First-principles data

Q: What does r2SCAN give for orthorhombic Cs₂Mg₂Zn₆As₃P₃ (space group Fmm2, orthorhombic) (Fmm2 ordered phase, 47% dissimilar pairs)?
A: The formation energy per atom is -0.51 eV per atom.

Q: What does EAM (force field) give for Ta2W3Co4 (space group P-3m1)?
A: The bulk modulus B_0 is 200 GPa.

Task: estimate the sX-LDA result for cubic VS₂ (space group Pa3̄, cubic) (magnetic configuration: parallel).
Answer: total magnetic moment per atom 1.00 μ_B/atom

Q: What does HSE06+D3 give for GaBN2 (space group P-6m2)?
A: The unit-cell edge length a is 2.913 angstrom, the lattice constant c is 7.266 angstrom, the crystallographic density D_x is 3.375 g/cm3, the average nearest-neighbor distance is 1.682 angstrom, the shortest Ga–neighbor distance in the first coordination shell is 1.682 angstrom and the longest Ga bond length in the first coordination shell is 1.682 angstrom.

Q: What does WC give for trigonal NiAgCu₂In₂ (space group P3m1, trigonal)?
A: The volume is 15.3 A^3/atom.

Q: What does HSE06 give for cubic GeSiO₄ (space group F4̄3m, cubic)?
A: The volume is 18.7 A^3/atom.

Task: estimate the r²SCAN+rVV10 result for C4Br2F6Te (space group C2/c).
Answer: theoretical VBM–CBM gap 2.74 eV

Task: estimate the r2SCAN result for tetragonal Ba₂OsP₂ (space group I4/mmm, tetragonal) (under an applied pressure of 3 GPa).
Answer: volume 29.0 A^3/atom

Q: What does r2SCAN give for rhombohedral NiMoH₆ (space group R3̄m, rhombohedral)?
A: The crystallographic density D_x is 5.854 g/cm3, the average nearest-neighbor distance is 1.624 angstrom, the unit-cell edge length a is 3.594 angstrom, the lattice constant c is 12.22 angstrom and the mean bond length between the H site and its 2 nearest neighbours is 1.613 angstrom.

Task: estimate the GW (G₀W₀@r²SCAN) result for Ba2BiBr (space group R-3m).
Answer: theoretical min. direct gap 1.956 eV

Task: estimate the PBEsol result for cubic TiW₂ (space group Fd3̄m, cubic).
Answer: DOS within ~0.2 eV of E_F 0.438 states/eV per atom

Measurements on CrB2 (P6/mmm) find a volume of 7.82 Å³/atom (diffraction).
Task: estimate the r2SCAN result for AlB2-type CrB₂ (remark: doubtful).
Answer: volume 7.9 A^3/atom